Computed values

compound, space group, system, experiment, functional, remark, result
monoclinic Ti20Ga15Ge25F, "C2, no. 5", non-spin-polarized, -, DFT (r2SCAN), -, theoretical electronic band gap 0.00 eV
monoclinic Rb4LaBi(IO3)10, "C2, no. 5", -, -, r2SCANh, -, average volume per atom 17.5 Å3/atom
cubic Fe7Ga, "Im-3m, no. 229", -, -, DFT (r2SCAN), -, calculated density 8.04 g/cm3; E_hull (compound itself excluded from the hull) -5 meV atom⁻¹; cohesion energy 4.51 eV/atom; total density of states (TDOS) at EF 0.39 per eV per atom
tetragonal Ti5Bi4, "I4/m, no. 87", -, -, DFT (r2SCAN), -, elongation of the Wulff shape 2.63; equilibrium morphology flatness 1; largest {hkl} Wulff area fraction 77.9 %; area-averaged γ of the equilibrium crystal shape (ECS) 0.50 J/m²; formation energy of a 5-nanometer particle -0.145 eV/atom; sphericity of the Wulff shape 0.78
orthorhombic DyCoGa, "Pnma, no. 62", -, -, DFT (r2SCAN), 4f moments left out, maximum on-site magnetic moment 1.42 Bohr magnetons; magnetization 0.00 T; Fermi-level spin polarization magnitude 0.00 %; energetic preference for ferromagnetism over the lowest-lying alternative ordering -93 meV per magnetic atom
trigonal ZrSn2O6, "P-31m, no. 162", hydrogen interstitial defect, -, "the study of a defect (r2SCAN, against HSE06's band edges, with one trapped carrier's self-interaction removed)", -, "formation energy of the defect with the Fermi level at mid-gap, under growth conditions that favour it -0.17 eV"
TlIn2GaTe4, I222, neutral Ga vacancy, -, r2SCAN+rVV10, -, vacancy-induced change in total magnetic moment 1 Bohr magnetons
tetragonal ZnBeO2, "I-42d, no. 122", -, -, DFT (r2SCAN), -, formation energy per atom -2.26 eV/atom
double perovskite barium indium niobate, -, -, -, "derived from HSE06, and from the study of self-trapping (r2SCAN, with the carrier's self-interaction removed), with any spin-orbit correction", -, "theoretical bandgap with any SOC correction, minus the depth of the hole polaron level 3.72 eV"
tetragonal Sr2Nb8O11, "I4/mmm, no. 139", -, -, DFT (PBEsol), -, magnetic moment 0.00 Bohr magnetons per atom
orthorhombic CaIrSn, "Pnma, no. 62", -, -, r2SCAN+rVV10, -, elongation of the Wulff shape 1.01; equilibrium morphology flatness 1.097; largest {hkl} Wulff area fraction 28 %; area-averaged γ of the equilibrium crystal shape (ECS) 1.25 J/m²; formation energy of a 5-nanometer particle -0.426 eV/atom; sphericity of the Wulff shape 0.95
tetragonal LiCu3 (001) surface, "I4/mmm, no. 139", -, -, DFT (r2SCAN), -, γ_surf 1.36 J/m²
orthorhombic silicon diselenide (120) surface, "Ibam, no. 72", -, -, r2SCAN+rVV10, -, γ_surf 0.13 J/m²
rhombohedral HgGa4As4S, "R3m, no. 160", -, -, r2SCAN+rVV10, -, calculated density 5.85 g/cm3; E_hull (compound itself excluded from the hull) 17 meV atom⁻¹; cohesion energy 3.23 eV/atom
Pd4In3, R-3, -, -, DFT (r2SCAN), -, bulk modulus B0 126 GPa
L10 CrPt, P4/mmm, -, -, DFT (r2SCAN), -, bulk modulus B0 197 GPa
cubic Ca3PbS4, "Pm-3m, no. 221", element: S, -, "r2SCAN, initial state alone", -, site-averaged S 2p3/2 BE (initial-state approximation) 160.79 eV; site-to-site spread (max − min) of S 2p3/2 binding energies in the initial-state approximation 0.09 eV
tetragonal Mg2CdZnS4, "I-42m, no. 121", -, -, hybrid DFT (HSE06), -, theoretical electronic band gap 3.50 eV
tetragonal ScSbSe, "P4/nmm, no. 129", -, -, DFT (r2SCAN), -, specific surface energy of the easiest face in its most favourable termination 0.41 J/m²; electron work function for the energetically most favorable surface orientation and termination 4.83 eV
cubic germanium telluride, -, -, "GeTe (R3m): optical gap = 0.8 eV (crystalline, approximate absorption edge, probably Burstein-shifted above the true gap)", hybrid DFT (HSE06), -, theoretical electronic band gap 0.46 eV
tetragonal Be5Te3Se2, "I-4m2, no. 119", -, -, r2SCAN+rVV10, with most of the surface rearranged, elongation of the Wulff shape 1.14; equilibrium morphology flatness 1; largest {hkl} Wulff area fraction 45 %; area-averaged γ of the equilibrium crystal shape (ECS) 0.64 J/m²; formation energy of a 5-nanometer particle -0.515 eV/atom; sphericity of the Wulff shape 0.91
tetragonal Zn2SnGeAs4, "I-4, no. 82", -, -, hybrid DFT (HSE06), -, average volume per atom 24.1 Å3/atom
orthorhombic Y2Mo3O12, Pbcn, -, -, r2SCAN+U, -, O vacancy formation energy E_vac at the surface 4.06 eV
tetragonal TaPd8, "I4/mmm, no. 139", -, -, OFR2, -, average volume per atom 14.8 Å3/atom
CsGaS3, P21/c, -, "optical gap = 2.78 eV (at an unstated temperature, by diffuse reflectance spectroscopy, on a powder)", DFT (r2SCAN), -, theoretical minimum direct band gap 2.92 eV
monoclinic Li5YS4, "P2/m, no. 10", -, -, DFT (r2SCAN), -, rigidity modulus 32 GPa; Young's modulus E 79 GPa
tetragonal Cr8Hf7SnF48, "I4/mmm, no. 139", -, -, r2SCAN+U, -, calculated density 4.06 g/cm3; E_hull (compound itself excluded from the hull) 71 meV atom⁻¹
orthorhombic Hf2BN, "Cmcm, no. 63", -, -, r2SCAN+rVV10, -, bulk modulus B0 236 GPa
triclinic Cu16OsMo7O32, "P1, no. 1", -, -, HSEsol, -, average volume per atom 13.1 Å3/atom
triclinic Bi3CuNb12O36, "P1, no. 1", -, -, DFT (r2SCAN), the magnetic order is undecided, magnetic moment 0.04 Bohr magnetons per atom
CaZnOS, P63mc, Cu on Zn's site, -, "r2SCAN, against HSE06's band edges", -, "position of the defect's donor level below E_CBM 3.59 eV; acceptor ionisation energy (EA − EV) 1.51 eV; deepest defect transition level, from the nearer of the VBM and CBM 1.51 eV; defect-related photoluminescence (PL) peak energy 1.98 eV; defect capture barrier Eb (classical) 1.81 eV"
γ-InSe, R3m, (11-20) surface, -, r2SCAN+rVV10, -, γ_surf 0.76 J/m²